Simulation summary

compound & symmetry & system & experimental value & method & result \\
\hline
Si4C3Ge & I-42m & - & - & MN12-SX & calculated smallest direct gap 1.023 eV \\
Sr2TaNO3 & Cmcm & -3.6% biaxial strain in the (010) plane, other dimensions held & - & HSE06 hybrid DFT & calculated smallest direct gap 1.841 eV \\
Cs3Ag2Cl2Br3 & I4/mmm & -1% uniaxial strain along [110] & - & HSE06 hybrid DFT & calculated smallest direct gap 3.927 eV \\
SrPdO3 & P63mc & - & - & TPSS & calculated smallest direct gap 1.788 eV \\
In2Ga3P4Sb & R3m & -0.8% biaxial strain in the (0001) plane & - & PBE0 & calculated smallest direct gap 1.006 eV; energy relative to the unstrained cell 1.566 meV/atom; mean in-plane stress, positive in tension -1.303 GPa \\
In3Al2As4Sb & Imm2 & - & - & r2SCAN meta-GGA & calculated smallest direct gap 0.634 eV \\
AlBN2 & Pmc21 & at 2 GPa & - & LAK & calculated smallest direct gap 5.672 eV \\
Al2Se5 & I4/m & -0.5% biaxial strain in the (001) plane & - & HSE06 hybrid DFT & calculated smallest direct gap 2.567 eV \\
GaAl7P8 & P3m1 & - & - & HSE06 hybrid DFT & calculated smallest direct gap 2.855 eV \\
In5GaP5As & P3m1 & -2% biaxial strain in the (11-20) plane & - & PBEsol0 & calculated smallest direct gap 1.519 eV \\
Cs3PS3 & R3m & - & - & HSE06 hybrid DFT & calculated smallest direct gap 3.475 eV; hole mass (harmonic mean over directions) 2.343 m_e \\
BaMgPt2O6 & Amm2 & - & - & DD-r2SCANH & calculated smallest direct gap 2.570 eV \\
NaH3N3C3O3Cl & R3m & -1.5% biaxial strain in the (0001) plane & - & HISS & calculated smallest direct gap 7.270 eV \\
ZrIrBi & F-43m & - & - & DD-RSH-CAM & calculated smallest direct gap 0.911 eV \\
NaTlZnS2 & C2/m & - & - & HSE06 hybrid DFT & calculated smallest direct gap 2.422 eV \\
Na2BeGeSe3S & P1 & - & - & DD-RSH-CAM & calculated smallest direct gap 3.834 eV \\
Al2TaAsO8 & Cmmm & - & - & AM05 & calculated smallest direct gap 1.160 eV \\
Mg4SeTe3 & R3m & - & - & evGW0@r2SCAN & calculated smallest direct gap 3.633 eV \\
Na2HfSeO6 & R-3 & - & - & HSE06 hybrid DFT & calculated smallest direct gap 4.111 eV \\
Bi4As2TeSe3 & Cm & - & - & HISS & calculated smallest direct gap 0.622 eV; hole mass (harmonic mean over directions) 0.468 m_e \\
SnSi3O8 & P2/m & - & - & HSE06 hybrid DFT & calculated smallest direct gap 5.070 eV \\
zincblende cadmium sulfide & F-43m & +1.5% shear strain between [110] and [001] & unstrained CdS (sphalerite, F-43m): band gap 2.4 eV & HSE06 hybrid DFT & calculated smallest direct gap 2.096 eV \\
LiAgSe & Cmme & - & - & HSE06 hybrid DFT & calculated smallest direct gap 3.223 eV \\
MgSnN2 (magnesium tin nitride) & I-42d & -1% uniaxial strain along [100] & unstrained MgSnN2 (alloy, Fm-3m): band gap 2.3 eV & DSH & calculated smallest direct gap 2.436 eV \\
TiRuAl2 & F-43m & -1.2% biaxial strain in the (001) plane & - & HSE06 hybrid DFT & calculated smallest direct gap 0.856 eV \\
AgCd2InS4 & I-42m & -1.5% biaxial strain in the (001) plane & - & DFT (PBEsol) & calculated smallest direct gap 0.636 eV \\
B3N2P & I-4m2 & at 6 GPa & - & DSH & calculated smallest direct gap 2.679 eV \\
LaTaN2O & Pmc21 & - & LaTaN2O (alloy, Imma): band gap 2.0 eV (optical measurement) & HISS+SOC & calculated smallest direct gap 2.942 eV \\
BaCu2SiS4 & I-42m & - & - & PBEsol+D3+SOC & calculated smallest direct gap 1.331 eV \\
CaSnAs2O8 & C2/m & on the lattice of CaSnP2O8 & - & HSE06 hybrid DFT & calculated smallest direct gap 4.808 eV \\
CaMo2O4 & I41/amd & +2.4% uniaxial strain along [100] & - & HSE06 hybrid DFT & calculated smallest direct gap 2.088 eV; largest spin moment on one atom 1.796 μB; energy relative to the unstrained cell 5.573 meV/atom; uniaxial stress, positive in tension 6.149 GPa \\
HgMg3Te4 & Amm2 & +2% uniaxial strain along [001] & - & CAM-B3LYP & calculated smallest direct gap 4.256 eV \\